Computed values

Task: estimate the DFT-HSE06 result for double perovskite Ca2CrTaO6.
Answer: net moment 0.00 μB per atom

Q: What does DFT-r2SCAN give for strontium lanthanum aluminate (space group P212121, orthorhombic)?
A: The net moment is 0.00 μB per atom.

Task: estimate the DFT-r2SCAN result for Sc6CuAl3 (space group C2/m).
Answer: net moment 0.00 μB per atom

Task: estimate the revTPSS result for ScHf3N2 (space group P-3m1, trigonal).
Answer: net moment 0.00 μB per atom

Q: What does DFT-HSE06 give for La3RhO6 (space group R-3)?
A: The net moment is 0.00 μB per atom.

Task: estimate the DFT-r2SCAN result for Gd2O2(SeO4) (space group I-42m, tetragonal).
Answer: net moment 0.00 μB per atom

Q: What does DFT-r2SCAN give for KNi4Sb2 (space group R-3m)?
A: The net moment is 0.00 μB per atom.

Task: estimate the DFT-r2SCAN result for Zr5Hg2In (space group I4/mmm, tetragonal).
Answer: net moment 0.00 μB per atom

Task: estimate the DFT-r2SCAN result for RhAg24Sn7 (space group Imm2, orthorhombic).
Answer: net moment 0.00 μB per atom

Task: estimate the DFT-r2SCAN result for SrNdMgTaO6 (space group Pc, monoclinic) (remark: 4f moments left out).
Answer: net moment 0.00 μB per atom

Q: What does DFT-r2SCAN give for Zr3TlC (space group Cmcm, orthorhombic)?
A: The net moment is 0.00 μB per atom.

Task: estimate the r2SCAN+rVV10 result for cesium hexafluoroantimonate (space group R-3, rhombohedral).
Answer: net moment 0.00 μB per atom

Task: estimate the DFT (LDA) result for Zr48CrSi15 (space group P1).
Answer: net moment 0.00 μB per atom

Task: estimate the r2SCAN+U result for chromium(II,III) fluoride (space group C2/c, monoclinic).
Answer: net moment 0.00 μB per atom

Task: estimate the DFT-r2SCAN result for TaCoB (space group P-62m, hexagonal).
Answer: net moment 0.00 μB per atom

Q: What does DFT-HSE06 give for Aurivillius-phase strontium bismuth tantalate (space group Cmc21, orthorhombic)?
A: The net moment is 0.00 μB per atom.

Q: What does DFT-r2SCAN give for Mg6Pt (space group Cmcm, orthorhombic)?
A: The net moment is 0.00 μB per atom.

Q: What does r2SCAN+U give for NaGdTiO4 (space group Pbcm, orthorhombic)?
A: The net moment is 0.00 μB per atom.

Q: What does DFT-r2SCAN give for BaCu4Ge2 (space group R-3m, rhombohedral)?
A: The net moment is 0.00 μB per atom.

Q: What does DFT-r2SCAN give for ErNiP (space group P63/mmc, hexagonal) (remark: 4f moments left out)?
A: The net moment is 0.00 μB per atom.

Task: estimate the DFT-r2SCAN result for Y3AsSe2 (space group Immm, orthorhombic).
Answer: net moment 0.00 μB per atom

Task: estimate the DFT-r2SCAN result for Ra2Mg16In (space group R3m, rhombohedral).
Answer: net moment 0.00 μB per atom

Task: estimate the r2SCAN+D4 result for orthorhombic SiSe2 (space group Ibam).
Answer: net moment 0.00 μB per atom

Q: What does DFT-r2SCAN give for La3ThN4 (space group Pm-3m)?
A: The net moment is 0.00 μB per atom.

Task: estimate the r2SCAN+rVV10 result for NaCl-type dysprosium bismuthide (remark: 4f moments left out).
Answer: net moment 0.00 μB per atom

Q: What does DFT-r2SCAN give for MgAs2O6 (space group P-31m, trigonal)?
A: The net moment is 0.00 μB per atom.

Q: What does r2SCAN+D4 give for Yb2Te5O13 (space group P-1, triclinic) (remark: the magnetic order is undecided)?
A: The net moment is 0.10 μB per atom.

Task: estimate the DFT-r2SCAN result for Rh2CoSn (space group I4/mmm, tetragonal).
Answer: net moment 0.69 μB per atom
In the lab, Rh2CoSn (I4/mmm) shows a saturation moment per atom of 0.61 μB.

Task: estimate the DFT-r2SCAN result for Ir6ZnAl5 (space group Cmmm, orthorhombic).
Answer: net moment 0.00 μB per atom

Task: estimate the DFT-r2SCAN result for SrSmAlO4 (space group I4mm, tetragonal) (remark: 4f moments left out).
Answer: net moment 0.00 μB per atom

Q: What does DFT-r2SCAN give for Ta4BeB3 (space group Amm2, orthorhombic)?
A: The net moment is 0.00 μB per atom.

Q: What does DFT-r2SCAN give for beta′-Ni2TiAl?
A: The net moment is 0.00 μB per atom.